Formula; Symmetry; System; Theory; Calculated VBM–CBM gap [eV]; lab value
WSSe; R3m; -0.75% biaxial strain in the (0001) plane; GFN1-xTB (tight binding); 1.42; WSSe (R3m): optical gap = 1.77 eV (film, 1 layer, 295 K, micro-photoluminescence peak)
HfNbO4; P-4m2, #115; -4.5% uniaxial strain along [100]; PBE; 0.00; -
CuFe7C2; P4/mmm; -1.5% biaxial strain in the (001) plane; PBEsol; 0.00; -
TiNiCuAl; P4mm, #99; +2.4% biaxial strain in the (001) plane, other dimensions held; WC; 0.00; -
MgZn5O6; R3, #146; at 4 GPa; HSE06@PBE; 2.96; -
Cd2HfSnO6; R3, #146; -; HSE06+D3(BJ); 3.39; -
lanthanum monoxide; Fm-3m, #225; -; LDA; 0.00; band gap = 0 eV (NaCl type, metallic, no gap)
zinc-blende SiGe; F-43m; -; GFN1-xTB (tight binding); 0.34; Si0.5Ge0.5 (alloy, amorphous): optical gap = 1.43 eV (film, hydrogenated a-Si,Ge:H, about 50 at.% Ge, magnetron sputtered, Tauc plot)
RuIn3; P4_2/mnm, #136; +1.5% uniaxial strain along [001]; GLLB-SC; 0.50; -
cubic perovskite BTO; -; +2% uniaxial strain along [111]; r²SCANh; 2.74; unstrained BaTiO3 (Pm-3m): band gap = 3.41 eV (thermal gap from high-temperature equilibrium conductivity (above 600 C), conductivity minimum vs PO2)
Ga2AlN3; Cc, #9; -; HSE06@PBE; 3.83; Ga2AlN3 (alloy, P63mc): band gap = 4.09 eV (film, photoluminescence peak)
SnSi2C3; I-4m2, #119; -2.4% biaxial strain in the (001) plane; HSE06@PBE; 1.72; -